Simulation summary

| compound | space group | functional | electronic density of states near the Fermi level (within about 0.2 eV) [states/eV per atom] | mean magnitude of the group velocity on the Fermi surface [10⁵ m/s] | near-E_F spin polarization [%] | arithmetic mean of the Voigt and Reuss shear moduli [GPa] | Hill-averaged Young's modulus [GPa] | single-crystal elastic constant C11 [GPa] | lab value |
|---|---|---|---|---|---|---|---|---|---|
| bcc elemental iron | Im-3m, #229 | LDA | 0.945 | 4.291 | 40.02 | 117.5 | 305.8 | 367.2 | shear modulus = 78 GPa (polycrystal, 300 K), Young's modulus = 200 GPa (α), C11 = 226 GPa (α, 298 K) |